Computed values

## Ga<sub>2</sub>AlN<sub>3</sub> [P3m1], (0001) biaxial strain, ε = +0.75%
DFT (PBEsol) results
calculated band gap: 2.3 eV
observed: Ga2AlN3 (alloy, P63mc): band gap = 4.09 eV (film, photoluminescence peak)

## Bi<sub>2</sub>FeAlO<sub>6</sub> [P4/mmm]
HSEsol results
remark: doubtful
net magnetic moment: 0.1 μB/atom